Relaxed structures from a DFT study of Ir on Dy's site in Dy2O3 (Ia-3)

They can include metastable forms and reference structures, such as a clean host or a free molecule. Learned potentials proposed many of the starting structures, and made any amorphous part.

A periodic cell (Dy31IrO48, charge +2, atomic moments summing to 1.9 μB), relaxed in r2SCAN with forces of up to 0.16 eV/Å left:
80
Lattice="0 0 -10.5989 0 10.5989 0 10.5989 0 0" pbc="T T T"
Dy 0.029 0.059 -10.594
Dy 7.963 7.63 -10.588
Dy 2.677 8.313 -10.589
O 6.786 3.935 -9.543
O 1.501 6.713 -9.544
O 9.184 9.247 -9.55
O 3.454 1.271 -9.378
O 9.544 1.505 -9.225
O 1.02 3.842 -9.237
O 6.303 6.838 -9.227
O 6.639 1.064 -9.11
O 3.916 4.207 -9.106
O 9.221 6.379 -9.08
O 4.248 9.293 -9.113
O 1.583 9.641 -8.977
Dy 5.306 2.661 -8.274
Dy 0.024 7.949 -8.268
Ir 3.031 0.001 -7.952
Dy 8.296 0 -7.951
Dy 2.306 5.299 -7.951
Dy 7.614 5.299 -7.951
Dy 0.024 2.65 -7.635
Dy 5.305 7.939 -7.629
O 1.584 0.96 -6.926
O 4.249 1.306 -6.79
O 9.221 4.22 -6.823
O 3.916 6.391 -6.796
O 6.639 9.535 -6.793
O 6.304 3.762 -6.675
O 1.02 6.757 -6.666
O 9.544 9.094 -6.678
O 3.45 9.328 -6.528
O 9.185 1.352 -6.353
O 1.501 3.886 -6.358
O 6.786 6.664 -6.359
Dy 2.677 2.286 -5.314
Dy 7.963 2.969 -5.315
Dy 5.296 5.308 -5.296
Dy 10.583 5.269 -5.299
Dy 2.584 7.573 -5.289
Dy 7.958 8.269 -5.303
Dy 0.029 10.539 -5.309
Dy 5.341 10.594 -5.28
O 6.783 1.341 -4.293
O 3.805 3.917 -4.271
O 9.111 6.667 -4.249
O 1.513 9.208 -4.219
O 1.068 1.495 -3.993
O 9.535 3.787 -3.939
O 4.24 6.81 -3.935
O 6.35 9.097 -3.924
O 3.943 1.033 -3.839
O 6.672 4.243 -3.821
O 1.363 6.333 -3.811
O 9.253 9.564 -3.822
Dy 5.299 2.66 -2.998
Dy 10.597 7.942 -2.965
Dy 2.326 0 -2.652
Dy 7.629 -0.001 -2.652
Dy 2.993 5.299 -2.652
Dy 8.278 5.3 -2.652
Dy 10.598 2.657 -2.339
Dy 5.298 7.939 -2.306
O 9.253 1.036 -1.483
O 1.364 4.266 -1.492
O 6.671 6.356 -1.482
O 3.943 9.566 -1.466
O 6.35 1.503 -1.38
O 4.24 3.789 -1.369
O 9.536 6.812 -1.365
O 1.068 9.105 -1.312
O 1.513 1.392 -1.085
O 9.111 3.932 -1.055
O 3.805 6.682 -1.033
O 6.783 9.258 -1.012
Dy 5.341 0.006 -0.024
Dy 7.958 2.33 -0.002
Dy 2.584 3.026 -0.016
Dy 5.296 5.291 -0.007
Dy 10.583 5.329 -0.005

A periodic cell (Dy31IrO48, charge +4, atomic moments summing to 1.9 μB), relaxed in r2SCAN with forces of up to 0.22 eV/Å left:
80
Lattice="0 0 -10.5989 0 10.5989 0 10.5989 0 0" pbc="T T T"
Dy 7.966 7.626 -10.597
O 6.782 3.937 -9.538
O 1.494 6.753 -9.524
O 9.195 9.239 -9.542
O 3.452 1.227 -9.318
O 9.537 1.502 -9.239
O 1.018 3.861 -9.246
O 6.298 6.848 -9.234
O 6.631 1.066 -9.111
O 3.915 4.186 -9.108
O 9.212 6.368 -9.078
O 4.195 9.364 -9.06
O 1.592 9.706 -8.913
Dy 5.339 2.691 -8.278
Dy 10.572 7.907 -8.247
Ir 2.998 0.002 -7.952
Dy 8.297 0.001 -7.951
Dy 2.307 5.299 -7.951
Dy 7.612 5.299 -7.95
Dy 10.572 2.692 -7.656
Dy 5.338 7.908 -7.625
O 1.59 0.896 -6.996
O 4.196 1.233 -6.845
O 9.212 4.231 -6.824
O 3.915 6.412 -6.794
O 6.63 9.533 -6.793
O 6.299 3.752 -6.669
O 1.017 6.738 -6.657
O 9.537 9.097 -6.665
O 3.442 9.37 -6.589
O 9.196 1.36 -6.36
O 1.494 3.846 -6.378
O 6.781 6.663 -6.363
Dy 2.681 2.298 -5.292
Dy 7.967 2.973 -5.305
Dy 5.296 5.306 -5.292
Dy 10.581 5.259 -5.294
Dy 2.57 7.547 -5.271
Dy 7.961 8.252 -5.299
Dy 10.58 10.537 -5.271
Dy 5.394 0.001 -5.244
O 6.802 1.342 -4.285
O 3.795 3.903 -4.278
O 9.121 6.662 -4.249
O 1.532 9.217 -4.246
O 1.083 1.499 -3.996
O 3.958 1.034 -3.853
O 9.537 3.783 -3.933
O 4.239 6.803 -3.932
O 6.357 9.104 -3.925
O 6.665 4.242 -3.822
O 1.376 6.33 -3.814
O 9.261 9.555 -3.809
Dy 5.303 2.665 -2.988
Dy 0.001 7.93 -2.958
Dy 2.347 0 -2.652
Dy 3.005 5.299 -2.652
Dy 8.273 5.3 -2.651
Dy 7.643 10.597 -2.651
Dy 0.002 2.669 -2.346
Dy 5.303 7.933 -2.316
O 9.26 1.046 -1.496
O 1.377 4.269 -1.487
O 6.665 6.357 -1.481
O 3.958 9.565 -1.452
O 6.357 1.496 -1.379
O 4.24 3.797 -1.372
O 9.538 6.817 -1.37
O 1.084 9.101 -1.309
O 1.532 1.383 -1.058
O 9.121 3.938 -1.055
O 3.795 6.695 -1.026
O 6.802 9.257 -1.018
Dy 5.393 -0.001 -0.06
Dy 10.579 0.062 -0.033
Dy 7.961 2.348 -0.005
Dy 2.571 3.051 -0.034
Dy 5.296 5.294 -0.012
Dy 10.581 5.34 -0.009
Dy 2.681 8.3 -0.013

A periodic cell (Dy31IrO48, charge -2), relaxed in r2SCAN with forces of up to 0.15 eV/Å left:
80
Lattice="0 0 -10.5989 0 10.5989 0 10.5989 0 0" pbc="T T T"
Dy 0.077 0.096 -10.562
Dy 5.266 5.325 -10.587
Dy 10.596 5.361 -10.589
Dy 7.948 7.621 -10.569
Dy 2.709 8.367 -10.553
Dy 5.351 10.509 -10.557
Dy 2.58 2.938 -10.495
O 3.96 1.371 -9.818
O 6.772 3.923 -9.581
O 9.145 9.258 -9.551
O 1.508 6.77 -9.534
O 4.49 8.841 -9.409
O 9.515 1.534 -9.236
O 0.958 3.926 -9.209
O 6.409 6.731 -9.206
O 6.7 1.036 -9.098
O 3.895 4.286 -9.109
O 9.263 6.409 -9.058
O 1.447 9.793 -9.089
Dy 5.253 2.624 -8.37
Dy 0.06 8.053 -8.277
Ir 2.602 0.828 -8.232
Dy 7.622 5.279 -7.96
Dy 8.305 0.01 -7.944
Dy 2.27 5.311 -7.94
Dy 0.117 2.546 -7.652
Dy 5.256 7.957 -7.589
O 4.078 1.57 -6.829
O 9.241 4.226 -6.809
O 3.901 6.282 -6.787
O 6.689 9.556 -6.83
O 1.308 0.826 -6.658
O 6.331 3.756 -6.698
O 1.024 6.807 -6.667
O 9.527 9.079 -6.65
O 9.108 1.36 -6.337
O 1.474 3.918 -6.323
O 6.788 6.63 -6.332
O 3.995 9.027 -6.099
Dy 5.246 10.591 -5.398
Dy 2.601 2.27 -5.327
Dy 7.951 2.983 -5.328
Dy 5.271 5.252 -5.317
Dy 10.569 5.297 -5.319
Dy 2.657 7.587 -5.272
Dy 7.913 8.273 -5.301
Dy 10.559 10.564 -5.242
O 6.784 1.381 -4.281
O 3.776 3.887 -4.257
O 9.08 6.663 -4.247
O 1.473 9.193 -4.206
O 6.319 9.129 -3.958
O 3.911 1.04 -3.863
O 1.005 1.496 -3.917
O 9.53 3.813 -3.93
O 4.26 6.724 -3.905
O 6.653 4.239 -3.801
O 1.342 6.307 -3.771
O 9.192 9.496 -3.772
Dy 5.274 2.623 -2.985
Dy 10.595 7.941 -2.958
Dy 2.31 0 -2.657
Dy 7.595 0.009 -2.671
Dy 2.984 5.265 -2.622
Dy 8.261 5.303 -2.647
Dy 10.59 2.681 -2.311
Dy 5.291 7.947 -2.334
O 9.224 1.085 -1.521
O 1.352 4.272 -1.455
O 6.652 6.346 -1.492
O 3.942 9.562 -1.538
O 6.36 1.475 -1.392
O 4.25 3.801 -1.363
O 9.514 6.813 -1.363
O 1.04 9.134 -1.349
O 1.488 1.411 -1.123
O 3.768 6.688 -1.057
O 6.849 9.198 -1.105
O 9.092 3.964 -1.033
Dy 7.932 2.315 -0.02

A periodic cell (Dy31IrO48, charge -4), relaxed in r2SCAN with forces of up to 0.15 eV/Å left:
80
Lattice="0 0 -10.5989 0 10.5989 0 10.5989 0 0" pbc="T T T"
Dy 5.276 5.331 -10.575
Dy 10.583 5.324 -10.596
Dy 7.924 7.614 -10.558
Dy 2.726 8.366 -10.424
O 4.001 1.547 -9.823
O 6.788 3.927 -9.568
O 1.471 6.664 -9.637
O 9.092 9.229 -9.564
O 4.681 8.899 -9.524
O 9.544 1.511 -9.247
O 1.028 3.822 -9.239
O 6.369 6.728 -9.186
O 1.308 9.675 -9.172
O 6.711 1.061 -9.105
O 3.898 4.299 -9.107
O 9.226 6.319 -9.109
Dy 5.245 2.606 -8.32
Dy 0.114 8.011 -8.231
Dy 2.27 5.342 -7.956
Dy 8.284 10.59 -7.956
Dy 7.594 5.311 -7.934
Dy 0.005 2.645 -7.615
Dy 5.156 8.002 -7.619
Ir 2.546 9.388 -7.571
O 9.216 4.234 -6.773
O 3.906 6.215 -6.75
O 6.658 9.574 -6.822
O 1.317 1.22 -6.747
O 6.382 3.845 -6.687
O 0.869 6.621 -6.676
O 9.479 9.068 -6.691
O 4.445 1.723 -6.511
O 9.087 1.341 -6.362
O 1.507 3.952 -6.333
O 6.769 6.682 -6.323
O 3.954 9.132 -6.034
Dy 0.193 10.481 -5.478
Dy 2.663 2.286 -5.367
Dy 2.543 7.603 -5.407
Dy 5.296 0.063 -5.348
Dy 7.931 2.967 -5.328
Dy 10.577 5.239 -5.268
Dy 5.278 5.303 -5.295
Dy 7.915 8.298 -5.307
O 6.808 1.393 -4.241
O 3.777 3.944 -4.222
O 9.062 6.653 -4.237
O 1.491 9.174 -4.162
O 1.046 1.448 -3.927
O 9.5 3.757 -3.908
O 4.263 6.792 -3.901
O 6.36 9.127 -3.926
O 3.922 1.052 -3.774
O 6.663 4.243 -3.792
O 1.32 6.323 -3.789
O 9.252 9.537 -3.837
Dy 5.279 2.654 -2.992
Dy 10.585 7.96 -2.969
Dy 7.649 0.006 -2.695
Dy 2.99 5.345 -2.651
Dy 8.261 5.295 -2.641
Dy 2.3 10.583 -2.643
Dy 0.015 2.625 -2.335
Dy 5.278 7.985 -2.304
O 9.239 1.063 -1.516
O 1.352 4.263 -1.533
O 6.651 6.348 -1.487
O 3.93 9.588 -1.516
O 6.409 1.529 -1.419
O 4.255 3.852 -1.389
O 9.508 6.799 -1.363
O 1.036 9.099 -1.354
O 1.485 1.389 -1.06
O 9.095 3.929 -1.058
O 6.877 9.233 -1.123
O 3.789 6.7 -1.028
Dy 5.319 0.035 -0.008
Dy 7.948 2.32 -0.008
Dy 2.658 3.003 -0.008
Dy 0.006 10.597 -0.008

A periodic cell (Dy31IrO48, charge -3, atomic moments summing to 1 μB), relaxed in r2SCAN with forces of up to 0.19 eV/Å left:
80
Lattice="0 0 -10.5989 0 10.5989 0 10.5989 0 0" pbc="T T T"
Dy 5.317 0.017 -10.595
Dy 5.279 5.323 -10.577
Dy 7.937 7.614 -10.57
Dy 2.728 8.351 -10.477
O 4 1.532 -9.821
O 6.788 3.924 -9.572
O 1.498 6.68 -9.593
O 9.104 9.225 -9.557
O 4.635 8.874 -9.499
O 9.546 1.502 -9.242
O 1.032 3.822 -9.239
O 6.387 6.733 -9.191
O 6.711 1.047 -9.105
O 3.903 4.292 -9.101
O 9.244 6.326 -9.104
O 1.323 9.661 -9.138
Dy 5.248 2.596 -8.322
Dy 0.083 7.988 -8.232
Dy 8.287 10.59 -7.952
Dy 2.274 5.312 -7.95
Dy 7.605 5.296 -7.943
Dy 10.594 2.65 -7.619
Dy 5.251 7.977 -7.631
Ir 2.468 9.564 -7.488
O 1.305 1.202 -6.771
O 9.219 4.241 -6.771
O 3.906 6.293 -6.789
O 6.658 9.562 -6.815
O 6.376 3.847 -6.692
O 0.908 6.643 -6.664
O 9.479 9.062 -6.684
O 4.441 1.712 -6.513
O 9.083 1.343 -6.357
O 1.503 3.943 -6.331
O 6.776 6.681 -6.34
O 3.902 9.159 -6.143
Dy 2.659 2.281 -5.369
Dy 2.542 7.588 -5.368
Dy 0.157 10.499 -5.447
Dy 5.301 0.069 -5.345
Dy 7.927 2.972 -5.329
Dy 10.577 5.243 -5.268
Dy 5.27 5.297 -5.316
Dy 7.923 8.291 -5.295
O 6.798 1.388 -4.252
O 3.776 3.942 -4.241
O 9.068 6.652 -4.232
O 1.499 9.176 -4.159
O 1.044 1.45 -3.93
O 9.501 3.762 -3.909
O 4.253 6.8 -3.923
O 6.349 9.124 -3.933
O 3.921 1.039 -3.783
O 6.653 4.252 -3.804
O 1.328 6.33 -3.791
O 9.249 9.536 -3.829
Dy 5.277 2.652 -2.995
Dy 10.585 7.959 -2.963
Dy 7.641 0.004 -2.689
Dy 2.992 5.333 -2.657
Dy 8.261 5.289 -2.64
Dy 2.301 10.59 -2.638
Dy 0.014 2.63 -2.333
Dy 5.284 7.979 -2.31
O 9.241 1.052 -1.509
O 1.358 4.266 -1.533
O 6.652 6.346 -1.488
O 3.928 9.575 -1.515
O 6.402 1.52 -1.417
O 4.259 3.852 -1.393
O 9.519 6.794 -1.363
O 1.041 9.097 -1.335
O 1.482 1.389 -1.055
O 6.871 9.225 -1.119
O 9.105 3.929 -1.048
O 3.783 6.697 -1.036
Dy 0.001 0.011 -0.008
Dy 7.946 2.315 -0.008
Dy 2.665 2.997 -0.009
Dy 0.003 5.324 0

A periodic cell (Dy31IrO48, charge -1, atomic moments summing to 1 μB), relaxed in r2SCAN with forces of up to 0.14 eV/Å left:
80
Lattice="0 0 -10.5989 0 10.5989 0 10.5989 0 0" pbc="T T T"
Dy 0.049 0.077 -10.586
Dy 2.598 2.975 -10.56
Dy 5.277 5.324 -10.586
Dy 10.594 5.347 -10.593
Dy 7.945 7.62 -10.574
Dy 2.707 8.343 -10.57
Dy 5.341 10.52 -10.565
O 3.872 1.333 -9.688
O 6.777 3.926 -9.572
O 9.146 9.252 -9.556
O 1.504 6.752 -9.541
O 4.456 8.88 -9.396
O 9.528 1.531 -9.237
O 0.99 3.881 -9.227
O 6.395 6.741 -9.21
O 6.689 1.045 -9.103
O 3.899 4.247 -9.111
O 9.259 6.393 -9.062
O 1.441 9.764 -9.08
Dy 5.287 2.642 -8.337
Dy 0.044 8.017 -8.281
Ir 2.637 0.647 -8.194
Dy 8.303 0.008 -7.951
Dy 7.615 5.294 -7.957
Dy 2.281 5.31 -7.947
Dy 0.042 2.609 -7.637
Dy 5.254 7.97 -7.592
O 4.053 1.555 -6.833
O 9.236 4.228 -6.811
O 3.906 6.283 -6.795
O 6.691 9.565 -6.826
O 1.326 0.905 -6.714
O 6.33 3.756 -6.685
O 1.027 6.797 -6.673
O 9.541 9.089 -6.661
O 9.113 1.364 -6.341
O 1.473 3.912 -6.346
O 6.791 6.642 -6.335
O 3.985 9.036 -6.106
Dy 5.247 10.581 -5.386
Dy 2.613 2.301 -5.297
Dy 7.951 2.981 -5.31
Dy 5.282 5.275 -5.31
Dy 10.576 5.305 -5.311
Dy 2.661 7.587 -5.279
Dy 7.918 8.283 -5.306
Dy 10.565 10.558 -5.255
O 6.783 1.382 -4.274
O 3.785 3.901 -4.255
O 9.087 6.672 -4.25
O 1.472 9.201 -4.224
O 6.328 9.129 -3.951
O 3.914 1.052 -3.859
O 1.011 1.495 -3.931
O 9.538 3.815 -3.931
O 4.26 6.736 -3.905
O 6.66 4.245 -3.801
O 1.346 6.311 -3.773
O 9.204 9.524 -3.787
Dy 5.286 2.631 -2.989
Dy 10.595 7.944 -2.965
Dy 7.592 0.012 -2.67
Dy 2.311 10.596 -2.664
Dy 2.989 5.28 -2.631
Dy 8.267 5.307 -2.647
Dy 10.586 2.673 -2.316
Dy 5.293 7.951 -2.331
O 9.224 1.076 -1.514
O 1.359 4.264 -1.466
O 6.655 6.349 -1.491
O 3.94 9.572 -1.533
O 6.346 1.482 -1.382
O 4.241 3.793 -1.359
O 9.524 6.811 -1.362
O 1.041 9.132 -1.351
O 1.496 1.403 -1.106
O 3.779 6.684 -1.053
O 6.833 9.211 -1.083
O 9.096 3.957 -1.038
Dy 7.933 2.316 -0.018

A periodic cell (Dy31IrO48, charge +1, atomic moments summing to 1 μB), relaxed in r2SCAN:
80
Lattice="0 0 -10.5989 0 10.5989 0 10.5989 0 0" pbc="T T T"
Dy 0.038 0.049 -10.581
Dy 5.299 0.024 -10.596
Dy 7.955 7.63 -10.588
Dy 2.67 8.324 -10.577
O 6.786 3.934 -9.551
O 9.172 9.245 -9.551
O 3.594 1.297 -9.452
O 1.501 6.704 -9.547
O 9.548 1.505 -9.224
O 1.026 3.828 -9.234
O 6.306 6.833 -9.227
O 6.653 1.059 -9.108
O 3.918 4.231 -9.106
O 9.222 6.373 -9.085
O 4.237 9.253 -9.129
O 1.539 9.637 -9.002
Dy 5.285 2.642 -8.288
Dy 0.032 7.961 -8.275
Ir 3.033 0 -7.952
Dy 8.296 0 -7.951
Dy 2.306 5.3 -7.951
Dy 7.607 5.3 -7.951
Dy 0.033 2.638 -7.628
Dy 5.285 7.957 -7.615
O 1.539 0.964 -6.901
O 4.238 1.345 -6.774
O 9.222 4.226 -6.818
O 3.918 6.368 -6.796
O 6.653 9.54 -6.795
O 6.306 3.766 -6.676
O 1.026 6.771 -6.669
O 9.548 9.093 -6.679
O 3.591 9.303 -6.451
O 9.172 1.354 -6.351
O 1.501 3.895 -6.355
O 6.786 6.666 -6.352
Dy 2.67 2.275 -5.326
Dy 7.955 2.969 -5.315
Dy 5.294 5.304 -5.3
Dy 10.589 5.277 -5.302
Dy 2.608 7.596 -5.304
Dy 7.954 8.277 -5.301
Dy 0.038 10.549 -5.322
Dy 5.299 10.576 -5.307
O 6.778 1.348 -4.285
O 3.802 3.915 -4.271
O 9.109 6.668 -4.251
O 1.501 9.21 -4.22
O 1.058 1.493 -3.984
O 9.538 3.791 -3.939
O 4.242 6.809 -3.935
O 6.343 9.095 -3.928
O 3.934 1.035 -3.833
O 6.672 4.245 -3.817
O 1.365 6.337 -3.811
O 9.244 9.562 -3.821
Dy 5.297 2.651 -3.003
Dy 10.597 7.946 -2.971
Dy 2.317 0 -2.652
Dy 7.615 0 -2.652
Dy 2.989 5.299 -2.652
Dy 8.281 5.3 -2.652
Dy 10.598 2.653 -2.333
Dy 5.297 7.948 -2.302
O 9.244 1.038 -1.483
O 1.365 4.262 -1.493
O 6.672 6.354 -1.487
O 3.934 9.564 -1.471
O 6.343 1.505 -1.376
O 4.242 3.791 -1.369
O 9.538 6.808 -1.365
O 1.058 9.106 -1.321
O 1.501 1.39 -1.084
O 9.109 3.93 -1.053
O 3.802 6.684 -1.034
O 6.778 9.251 -1.019
Dy 7.954 2.322 -0.003
Dy 2.609 3.003 -0.001
Dy 5.294 5.295 -0.004
Dy 10.589 5.321 -0.003

A periodic cell (Dy31IrO48, charge +3, atomic moments summing to 2.8 μB), relaxed in r2SCAN with forces of up to 0.21 eV/Å left:
80
Lattice="0 0 -10.5989 0 10.5989 0 10.5989 0 0" pbc="T T T"
Dy 7.963 7.631 -10.591
Dy 2.675 8.313 -10.595
O 6.781 3.939 -9.543
O 1.497 6.738 -9.534
O 9.194 9.245 -9.546
O 3.461 1.275 -9.371
O 9.543 1.505 -9.232
O 1.016 3.853 -9.241
O 6.293 6.85 -9.228
O 6.64 1.067 -9.114
O 3.915 4.208 -9.111
O 9.213 6.374 -9.078
O 4.223 9.361 -9.061
O 1.604 9.685 -8.929
Dy 5.322 2.683 -8.295
Dy 10.597 7.926 -8.257
Ir 3.045 0.001 -7.952
Dy 8.298 0.001 -7.951
Dy 2.304 5.299 -7.951
Dy 7.612 5.299 -7.951
Dy 10.597 2.673 -7.647
Dy 5.322 7.917 -7.609
O 1.605 0.916 -6.975
O 4.224 1.237 -6.843
O 9.214 4.225 -6.824
O 3.915 6.391 -6.792
O 6.64 9.532 -6.79
O 6.294 3.749 -6.674
O 1.016 6.746 -6.662
O 9.543 9.094 -6.671
O 3.456 9.323 -6.535
O 9.195 1.354 -6.357
O 1.498 3.861 -6.368
O 6.78 6.661 -6.359
Dy 2.675 2.286 -5.307
Dy 7.964 2.968 -5.311
Dy 5.291 5.302 -5.292
Dy 10.584 5.264 -5.293
Dy 2.577 7.563 -5.281
Dy 7.964 8.258 -5.299
Dy 0.007 10.532 -5.289
Dy 5.368 10.576 -5.252
O 6.79 1.336 -4.29
O 3.792 3.902 -4.278
O 9.116 6.663 -4.249
O 1.515 9.21 -4.219
O 1.077 1.499 -4.004
O 3.95 1.032 -3.853
O 9.532 3.784 -3.938
O 4.239 6.804 -3.932
O 6.354 9.095 -3.922
O 6.666 4.239 -3.822
O 1.364 6.329 -3.81
O 9.256 9.558 -3.816
Dy 5.298 2.664 -2.996
Dy 0.002 7.932 -2.961
Dy 2.334 0 -2.652
Dy 7.64 -0.001 -2.652
Dy 2.99 5.299 -2.652
Dy 8.273 5.3 -2.652
Dy 0.003 2.667 -2.344
Dy 5.298 7.935 -2.308
O 9.256 1.042 -1.488
O 1.364 4.271 -1.493
O 6.665 6.359 -1.482
O 3.95 9.567 -1.452
O 6.354 1.504 -1.382
O 4.24 3.795 -1.372
O 9.532 6.816 -1.365
O 1.078 9.101 -1.301
O 1.514 1.39 -1.085
O 9.116 3.936 -1.055
O 3.791 6.697 -1.026
O 6.79 9.263 -1.014
Dy 5.367 0.023 -0.052
Dy 0.007 0.067 -0.016
Dy 7.964 2.341 -0.005
Dy 2.577 3.036 -0.023
Dy 5.291 5.298 -0.012
Dy 10.584 5.335 -0.011

A periodic cell (Dy31IrO48, charge +3, net moment 3 μB), relaxed in HSE06:
80
Lattice="0 0 -10.5989 0 10.5989 0 10.5989 0 0" pbc="T T T"
Dy 7.934 2.292 -10.577
Dy 2.667 3.004 -10.536
O 9.298 9.378 -9.835
O 3.832 1.379 -9.567
O 6.827 3.916 -9.568
O 1.494 6.733 -9.559
O 9.832 1.299 -9.38
O 1.22 9.832 -9.302
O 1.034 3.833 -9.222
O 6.349 6.821 -9.25
O 4.159 9.102 -9.235
O 6.732 1.041 -9.106
O 3.92 4.25 -9.101
O 9.232 6.439 -9.105
Dy 5.323 2.665 -8.283
Dy 0.024 7.935 -8.309
Dy 3.003 0.065 -7.933
Dy 2.317 5.324 -7.936
Dy 7.614 5.323 -7.947
Dy 8.306 10.573 -7.938
Dy 0.064 2.668 -7.597
Dy 5.275 7.944 -7.618
O 1.378 1.035 -6.768
O 9.246 4.248 -6.824
O 3.916 6.357 -6.787
O 6.681 9.565 -6.831
O 4.249 1.5 -6.68
O 6.356 3.814 -6.684
O 1.032 6.829 -6.685
O 9.556 9.103 -6.736
O 9.101 1.366 -6.442
O 1.499 3.921 -6.351
O 6.783 6.681 -6.36
O 3.776 9.247 -6.353
Dy 5.298 0 -5.302
Dy 10.597 0 -5.302
Dy 2.664 2.318 -5.277
Dy 7.943 2.983 -5.325
Dy 5.298 5.299 -5.302
Dy 10.598 5.299 -5.302
Dy 2.653 7.615 -5.278
Dy 7.932 8.28 -5.327
O 6.82 1.351 -4.251
O 9.098 6.677 -4.253
O 3.813 3.917 -4.244
O 1.495 9.232 -4.162
O 1.041 1.495 -3.868
O 9.564 3.77 -3.919
O 4.241 6.784 -3.92
O 6.347 9.098 -3.924
O 3.915 1.033 -3.772
O 6.68 4.242 -3.817
O 1.35 6.35 -3.78
O 9.218 9.563 -3.835
Dy 5.322 2.654 -2.986
Dy 10.533 7.93 -3.007
Dy 2.291 0.025 -2.666
Dy 2.982 5.276 -2.657
Dy 8.279 5.274 -2.668
Dy 7.593 10.534 -2.671
Dy 10.572 2.663 -2.295
Dy 5.273 7.933 -2.321
O 1.365 4.159 -1.499
O 6.676 6.349 -1.503
O 3.864 9.557 -1.498
O 6.437 1.496 -1.368
O 4.247 3.777 -1.354
O 9.563 6.766 -1.382
O 9.376 0.766 -1.302
O 0.764 9.299 -1.223
O 9.102 3.865 -1.044
O 3.769 6.682 -1.036
O 6.765 9.219 -1.037
O 1.298 1.221 -0.769
Dy 7.929 7.594 -0.067
Dy 5.298 -0.001 -0.003
Ir 10.598 0 -0.003
Dy 5.298 5.299 -0.003
Dy 10.598 5.299 -0.003
Dy 2.662 8.307 -0.028

A periodic cell (Dy31IrO48, charge +2, net moment 2 μB), relaxed in HSE06 with forces of up to 0.13 eV/Å left:
80
Lattice="0 0 -10.5989 0 10.5989 0 10.5989 0 0" pbc="T T T"
Dy 7.96 2.278 -10.571
Dy 2.65 2.983 -10.552
O 9.282 9.361 -9.781
O 3.826 1.375 -9.562
O 6.825 3.917 -9.563
O 1.494 6.72 -9.564
O 9.772 1.318 -9.36
O 1.237 9.778 -9.287
O 1.038 3.828 -9.225
O 6.353 6.821 -9.249
O 4.17 9.105 -9.24
O 6.718 1.037 -9.104
O 3.919 4.245 -9.105
O 9.236 6.428 -9.106
Dy 5.32 2.658 -8.286
Dy 0.029 7.962 -8.323
Dy 7.619 5.32 -7.953
Dy 8.32 10.57 -7.964
Dy 2.981 0.049 -7.95
Dy 2.314 5.322 -7.943
Dy 0.048 2.65 -7.618
Dy 5.276 7.95 -7.623
O 1.374 1.038 -6.773
O 9.244 4.245 -6.824
O 3.918 6.357 -6.788
O 6.68 9.56 -6.828
O 4.243 1.496 -6.681
O 6.356 3.813 -6.682
O 1.036 6.826 -6.684
O 9.559 9.102 -6.723
O 9.102 1.361 -6.429
O 1.496 3.921 -6.357
O 6.785 6.679 -6.36
O 3.777 9.246 -6.357
Dy -0.001 0 -5.303
Dy 5.298 -0.001 -5.302
Dy 2.656 2.314 -5.279
Dy 7.95 2.979 -5.322
Dy -0.001 5.298 -5.302
Dy 5.299 5.299 -5.301
Dy 2.646 7.62 -5.282
Dy 7.939 8.283 -5.324
O 6.82 1.353 -4.247
O 3.812 3.919 -4.244
O 9.101 6.677 -4.248
O 1.494 9.237 -4.175
O 1.036 1.496 -3.88
O 9.56 3.772 -3.919
O 4.24 6.786 -3.922
O 6.353 9.102 -3.923
O 3.917 1.037 -3.776
O 6.678 4.241 -3.815
O 1.352 6.354 -3.78
O 9.222 9.56 -3.831
Dy 5.319 2.648 -2.98
Dy 10.549 7.948 -2.985
Dy 2.977 5.277 -2.651
Dy 8.282 5.277 -2.661
Dy 7.614 10.549 -2.654
Dy 2.277 0.029 -2.64
Dy 10.568 2.637 -2.28
Dy 5.277 7.94 -2.318
O 1.36 4.171 -1.497
O 6.677 6.353 -1.499
O 3.879 9.56 -1.499
O 6.427 1.494 -1.364
O 4.244 3.778 -1.355
O 9.559 6.769 -1.378
O 9.359 0.821 -1.317
O 0.825 9.28 -1.244
O 9.101 3.878 -1.04
O 3.772 6.681 -1.041
O 6.77 9.223 -1.041
O 1.314 1.238 -0.823
Dy 7.947 7.615 -0.053
Ir -0.001 0 -0.003
Dy 5.298 0 -0.003
Dy 5.298 5.299 -0.002
Dy 10.597 5.298 -0.002
Dy 2.636 8.32 -0.033
